Compound	Symmetry	System	Method	Remark	net magnetic moment μ [Bohr magnetons per atom]	experiment
Cu<sub>6</sub>NiO<sub>4</sub>	P2<sub>1</sub>2<sub>1</sub>2	-	r2SCAN meta-GGA	-	0.18	-
SnNiPF	P4/mmm	at 12 GPa	HSE06 hybrid DFT	doubtful: the cells may be in different spin or electronic states, so their differences needn't come from the stated change	0.25	-
VHfS<sub>2</sub>Se<sub>2</sub>	-	two-dimensional structure	HSE03	-	0.21	-
MnFeRh<sub>2</sub>	P4/mmm	-	optB86b-vdW	-	0.00	-
CoPtCu<sub>2</sub>	Cmmm	-	LDA (VWN)	-	0.50	-
Pt<sub>3</sub>NiV<sub>2</sub>Si<sub>2</sub>	Pm	-	DFT (PBEsol)	-	0.06	-
Heusler Ru<sub>2</sub>FeSn	-	-	DFT-LDA	-	0.96	saturation moment per atom = 0.825 μB (Heusler, 77 K, in a field of 7 kOe)
MnMgSe<sub>2</sub>	R3m	-	r2SCAN meta-GGA	not the ground state	1.25	-
PtFe<sub>3</sub>	P4/mmm	on the lattice of MnFe3	LAK	-	2.27	unstrained PtFe3 (Cu3Au (L1_2) type, ordered, Pm-3m): saturation moment per atom = 2.2 μB (extrapolated to 0 K, magnetization)
Mn<sub>2</sub>PBr	P3m1	-	DFT-LDA	doubtful: the cell isn't fully relaxed	0.05	-
Co2FeSi	Fm-3m	-	DFT-LDA	-	1.18	saturation moment per atom = 1.45 μB (polycrystal, 4.2 K, SQUID magnetometry)
Hf2ZrVTe8	P-3m1	-	vdW-DF-cx	-	0.11	-
MnGa	P4/mmm	on the lattice of TiGa	PW91	-	1.43	-
Sr2MnCoO6	P4/mmm	-2% uniaxial strain along [110]	DFT (PBEsol)	-	0.53	-
La<sub>2</sub>CoNiSe<sub>6</sub>	R-3	+1.5% shear strain between [1-100] and [0001]	DFT (PBE)	-	0.08	-
nickel (Ni)	Fm-3m	-	DFT (PBE)	-	0.67	saturation moment per atom = 0.6 μB (bulk value)
CsFeBr<sub>4</sub>	P4/mmm	-	DFT-LDA	-	0.00	-
TiMoCo<sub>4</sub>	R-3m	-	DFT (PBEsol)	-	0.23	-
manganese(II) carbonate (MnCO3)	R-3c	constrained to the ZnCO3 lattice	DFT (PBE)	-	1.00	-
MnPtAl<sub>4</sub>	I422	on the lattice of MnCuAl4	optB88-vdW	-	0.24	-
cubic perovskite KMnF3	Pm-3m	spins alternating (001) planes	DFT (PBEsol)	-	0.00	-
FeCoPtNi	Pmmm	+1.2% biaxial strain in the (010) plane	DFT (PBEsol)	-	1.39	unstrained FeCoPtNi (alloy, Fm-3m): saturation moment per atom = 1.452 μB (50 K, isothermal magnetization)
ReMoTe<sub>4</sub>	P-6m2	-	r2SCAN+rVV10	-	0.16	-
TmNiP	F-43m	-	DFT (PBEsol)	-	0.61	-